Calculated properties

LiCuFe2S4 in Pmn21 by r²SCAN → heat of formation -0.74 eV/atom
tetragonal Rh$_{4}$Mn$_{2}$TiGe in No. 129 by r²SCAN → heat of formation -0.67 eV/atom
orthorhombic CrSr$_{3}$O$_{5}$ in No. 47 by r2SCAN+U → volume 13.9 Å³/atom
trigonal Mo$_{2}$Cs$_{3}$Cl$_{9}$ in No. 164 by r2SCAN+rVV10 → volume 28.2 Å³/atom; vs experiment: Mo2Cs3Cl9 (P63/mmc): volume 29.07 Å³/atom (diffraction)
Co2TiGa in Fm-3m by a learned potential, quasi-harmonic to first order, on a structure that the potential relaxed and DFT didn't → α$_{L}$ (directional avg., 300 K, ML potential) 9.3 10⁻⁶/K, linear thermal expansivity α averaged over 300–1000 K with a machine-learned force field 10.0 10⁻⁶/K, MLIP-predicted mode-averaged Gruneisen parameter at T = 300 K 1.62, thermal pressure coefficient αK_T at 300 K (MLIP) 4.98 MPa/K, MLIP-predicted coefficient of thermal expansion α$_{a}$ at 300 K 9.3 10⁻⁶/K, linear thermal expansivity parallel to b at T = 300 K (machine-learned force field) 9.3 10⁻⁶/K
trigonal CdBiTlTe$_{3}$ in No. 164 by r2SCAN+rVV10 → volume 35.0 Å³/atom
cubic SnSr$_{2}$ in No. 225 by r2SCAN+rVV10 → volume 42.2 Å³/atom; vs experiment: SnSr2 (Pnma): volume 37.95 Å³/atom (diffraction)
Ca3Ni5Ga in C2/c by r²SCAN → net magnetic moment μ 0.00 Bohr magnetons per atom
orthorhombic Co$_{3}$KSe$_{3}$ in No. 71 by r²SCAN → theoretical bandgap 0.00 eV
orthorhombic PtKCsP$_{2}$ in No. 51 by r²SCAN → theoretical bandgap 0.78 eV
rhombohedral Pb$_{2}$TeI$_{2}$ in No. 166 by rev-vdW-DF2 → volume 39.4 Å³/atom
trigonal PdLaSbO$_{6}$ in No. 149 by r2SCAN+rVV10 → heat of formation -1.96 eV/atom
monoclinic TcCoBi$_{2}$O$_{6}$ in No. 14 by r²SCAN → heat of formation -1.35 eV/atom
TiOsSi in P-62m by r²SCAN → volume 14.3 Å³/atom
NiIr4Cu4Zn in P4/n, no spin by GGA-PBE → ρ 14.42 g/cm³, crystal binding energy relative to isolated atoms 4.92 eV/atom, Fermi-level density of states 0.85 per eV per atom
orthorhombic Te$_{2}$I in No. 47 by r2SCAN+rVV10 → ρ 6.07 g/cm³, E$_{hull}$ (compound itself excluded from the hull) 111 meV atom⁻¹, crystal binding energy relative to isolated atoms 2.11 eV/atom, Fermi-level density of states 0.47 per eV per atom; vs experiment: Te2I (Pnma): density 5.86 g/cm³ (single crystal, observed density, direct density measurement)